Simulation summary

formula; symmetry; case; method; remark; result; experiment
PbSnO2; Pmm2; sheet, 2 layers; rVV10; doubtful; CBM depth below vacuum 3.45 eV; -
C54 TiSi2; Fddd; (100) surface, 7.1 Å film; DFT (PBE); -; vacuum work function 3.94 eV; TiSi2 (Fddd): work function = 3.95 eV
GaAl2N2As; No. 4; (100) slab, slab thickness = 15.5 Å; PBE+D3(BJ); -; CBM depth below vacuum 3.74 eV; -
Ca3PbF8 (calcium lead fluoride); No. 123; Au_Pb center, 1 out of 4; PBE+D3(BJ); doubtful: it includes the strain energy of another functional's geometry; energy of substitution 5.77 eV; -
SnGeO4; No. 113; -; DFT (PBEsol); -; "lattice constant a 4.599 angstrom; cell length c 6.117 angstrom; mass density 6.556 g/cc; mean NN distance 1.927 angstrom; min. internuclear distance 1.903 angstrom"; -
B1 cadmium oxide; -; Cr_Cd center, x_Cr = 6.25%; DFT (PBEsol); -; "lattice constant a 4.670 angstrom; doped-site bond distance d_avg, averaged over the 6 nearest neighbours 2.053 angstrom; relative change in mean atomic volume -1.075 %"; -
Mo2WSe3Te3; -; sheet; DFT (PBE); -; calculated Eg 1.37 eV; -
MgHgTe2; R3m; (11-20) surface, 4.6 Å film; DFT (PBEsol); -; valence band maximum below the vacuum level 5.46 eV; -
rutile tin dioxide; -; neutral V_Sn center, periodic cell with 24 atoms; DFT (PBE); -; "net spin magnetisation per cell 4 μ_B; largest single-site spin moment (m_max) 0.615 μ_B"; -
NbAlN2 (niobium aluminum nitride); No. 164; -; DFT-LDA; -; E_form -1.44 eV per atom; -
CSi3; No. 160; -; r²SCAN+D3(BJ); doubtful; electronic DOS in a window of about ±0.4 eV centered on the Fermi energy 0.167 states/eV per atom; -
α-quartz silica; -; (0001) slab, slab thickness = 9.1 Å; r2SCAN meta-GGA; -; specific surface energy 2.59 J m-2; SiO2 (quartz, P3121): mean surface energy = 0.78 J/m² (powder)
SnSi4Ge5; No. 44; neutral Sn_Ge center (site 1 of 5), 30 atoms per supercell, pure elements as reference; DFT-LDA; doubtful: it includes the strain energy of another functional's geometry; formation energy E_f 0.26 eV; -
alpha-GeSe; Pnma; sheet, 3 layers; r²SCAN+rVV10; -; CBM depth below vacuum 3.65 eV; GeSe (Pnma): electron affinity = 4.27 eV (ionisation energy less the band gap)
Ga6N5P; No. 156; neutral V_Ga center (site 6 of 6), 36 atoms per supercell, pure elements as reference; DFT (PBEsol); -; formation energy E_f 4.59 eV; -
YScInN3 (yttrium scandium indium nitride); No. 156; (11-20) slab, slab thickness = 5.0 Å; DFT (PBE); -; CBM depth below vacuum 3.19 eV; -
hcp Sc; P63/mmc; (10-10) surface, 5.7 Å film; DFT (PBEsol); -; electronic DOS in a window of about ±0.2 eV centered on the Fermi energy 1.570 states/eV per atom; -
layered perovskite KLaTiO4; -; (100) slab, slab thickness = 5.7 Å; r²SCAN+rVV10; -; CBM depth below vacuum 1.68 eV; -
NiIn2 intermetallic; No. 140; -; DFT (PBE); -; average volume per atom 19.1 A^3/atom; -
Pt2GeSi; -; (100)-cut slab, thickness ≈ 8 Å, indexed as {110} in the underlying tetragonal cell; DFT (PBEsol); -; electronic DOS in a window of about ±0.2 eV centered on the Fermi energy 0.285 states/eV per atom; -
Mg2STe; P3m1; neutral Te vacancy, 36-atom cell, from the pure elements; DFT-LDA; doubtful: it includes the strain energy of another functional's geometry; formation energy E_f 2.86 eV; -
Ti2Ni2AlSb (titanium nickel aluminum antimonide); No. 160; Zr_Ti center (site 1 of 2), 1 out of 8; PET-MAD-S 1.6 (machine-learned potential); -; energy of substitution -0.23 eV; -
Na3Cl2I; No. 164; Te_I center, (0001) biaxial strain ε∥ = +2.4% (ordered-cell indexing), 1 of 4 sublattice sites; DFT (PBE); -; "lattice constant a 4.328 angstrom; cell length c 10.26 angstrom; doped-site bond distance d_avg, averaged over the 6 nearest neighbours 3.209 angstrom; relative change in mean atomic volume 1.095 %"; -
normal spinel magnesium orthostannate; -; -; DFT (PBE); -; E_form -2.23 eV per atom; -
Si5Ge7N16; No. 1; C_N center (site 10 of 16), 1 out of 16; r2SCAN meta-GGA; doubtful: it includes the strain energy of another functional's geometry; energy of substitution 3.00 eV; -
SrAg2 intermetallic; No. 74; -; MACE-MPA-0 (machine-learned potential); -; average volume per atom 26.7 A^3/atom; volume = 25.57 Å³/atom (diffraction)
GeSi2N4; Pm; neutral Si vacancy (site 3 of 4), 28-atom cell; DFT-LDA; doubtful: the moment doesn't fit the electron count, so bands are partly filled on this k-mesh; "net spin magnetisation per cell 2.663 μ_B; largest single-site spin moment (m_max) 0.331 μ_B"; -
ZrSnS2Se2; Pm; As substituting for Se (next to 2 Sn and 1 Zr), 1 in 8; PBE+D3(BJ); -; "lattice constant a 5.721 angstrom; b lattice parameter 3.715 angstrom; cell length c 6.675 angstrom; doped-site bond distance d_avg, averaged over the 3 nearest neighbours 2.765 angstrom; relative change in mean atomic volume -0.957 %"; -
Cs3RbWSeO6; No. 143; -; DFT-LDA; -; mixing enthalpy with respect to P3 Cs4WSeO6 and P3 Rb4WSeO6 -2.242 meV/atom; -
arsenic trisulfide (As2S3); -; 2D sheet; DFT (PBEsol); -; "lattice constant a 4.119 angstrom; b lattice parameter 11.39 angstrom; z_max − z_min of the atomic positions 2.683 angstrom"; -
ditungsten boride (W2B); No. 140; Mo_W center, 1 out of 16; r²SCAN+SOC; doubtful: it includes the strain energy of another functional's geometry; energy of substitution -0.12 eV; -
γ-nickel; -; Zn_Ni center, 1 out of 27; DFT (PBE); -; "electronic DOS in a window of about ±0.4 eV centered on the Fermi energy 1.433 states/eV per atom; spin polarization around the Fermi energy -64.16 %; largest single-site spin moment (m_max) 0.682 μ_B"; -